DFT results

Compound; Space group; System; lab value; Functional; Result
ilmenite-type manganese metagermanate; -; -; MnGeO3 (orthopyroxene (enstatite type), Pbca): density = 4.777 g/cm³ (X-ray lattice constants); r²SCAN; "ρ 5.58 g/cm3; energy above the convex hull of competing phases -12 meV atom⁻¹; cohesive energy per atom 5.00 eV/atom"
Ca₃ZnO₄; P4/mmm, No. 123; -; -; r²SCAN; electronic part of the relative permittivity at the r²SCAN level 3.91
D022 titanium trialuminide; -; -; density = 3.4 g/cm³; r²SCAN; "ρ 3.42 g/cm3; energy above the convex hull of competing phases 9 meV atom⁻¹; cohesive energy per atom 4.30 eV/atom; DOS at EF 0.39 per eV per atom"
Cs₃Cd₂F₇; I4/mmm, No. 139; -; -; optB86b-vdW; magnetic moment 0.0 Bohr magnetons per atom
Be₂GeSiN₄; I4̄, No. 82; -; -; r²SCAN; "ρ 4.15 g/cm3; energy above the convex hull of competing phases 7 meV atom⁻¹; cohesive energy per atom 5.49 eV/atom"
Sr₂BiTaO₆ (311̄); C2/m, No. 12; -; -; r²SCAN; surface energy per unit area 0.8 J/m^2
LaLuS₃; Pnma, No. 62; -; -; r²SCAN; E_f -2.4 eV/atom
Ni3InH; Pm-3m; -; -; r²SCAN; magnetic moment 0.0 Bohr magnetons per atom
Sr₃As₄; Fdd2, No. 43; -; -; HSE; theoretical E_gap 1.2 eV
Na4Bi2O5; P-1; -; -; HSE; theoretical direct band gap 3.15 eV
Ba₃Te₂O₉; P6₃/mmc, No. 194; -; -; HSE; theoretical direct band gap 4.53 eV
MgBeGe₂As₄; I4̄, No. 82; temperature: 900, bands: hse06, carriers: electrons, doping: 19; -; strained cells' stresses (r²SCAN); longitudinal elastic constant cl (input to AMSET) 120 GPa
InAsSe; C2/m, No. 12; -; -; r²SCAN+rVV10; "G 16 GPa; Young's modulus E 40 GPa"
MgNiO₂; P4/mmm, No. 123; -; -; Boltzmann equation in r²SCAN+U; "coherence fraction κC/κL at room temperature (r2SCAN+U, BTE) 0.56 %; mean relative phonon linewidth at room temperature (BTE, r2SCAN+U) 1.00 %"
SrWN₃; P2₁/c, No. 14; -; -; r²SCAN; E_f -0.8 eV/atom
La2SnSe; R-3m; -; -; r²SCAN; E_f -1.6 eV/atom
Ni₄Pd₅ (011); Immm, No. 71; -; -; r²SCAN+rVV10; electron work function 4.8 eV
Ti5Si3; P63/mcm; -; density = 4.3 g/cm³; r²SCAN; "ρ 4.38 g/cm3; energy above the convex hull of competing phases -37 meV atom⁻¹; cohesive energy per atom 5.48 eV/atom; DOS at EF 0.49 per eV per atom"
CdInSbTe; Pmn2₁, No. 31; -; -; r²SCAN; bulk modulus 41 GPa
BaSr₂Au₂ (21̄1̄6); R3̄, No. 148; -; -; r²SCAN; surface energy per unit area 0.5 J/m^2
Fe4GaAl3; Pmmm; -; -; r²SCAN; "highest magnetic moment on any atom 2.51 Bohr magnetons; net magnetization 0.00 T; modulus of the electron spin polarization P(EF) 0.00 %"
ThHf₂Co₉; R3̄m, No. 166; -; -; r²SCAN; "ρ 11.22 g/cm3; energy above the convex hull of competing phases 35 meV atom⁻¹; cohesive energy per atom 5.26 eV/atom; DOS at EF 1.05 per eV per atom"
zinc hexafluorotitanate; R3̄, No. 148; -; -; r²SCAN; E_f -3.3 eV/atom
ordered Cd₀.₈Zn₀.₂O; I4̄, No. 82; -; Cd0.8Zn0.2O (alloy, Fm-3m): optical gap = 2.52 eV (film, Optical gap); HSE; theoretical E_gap 1.1 eV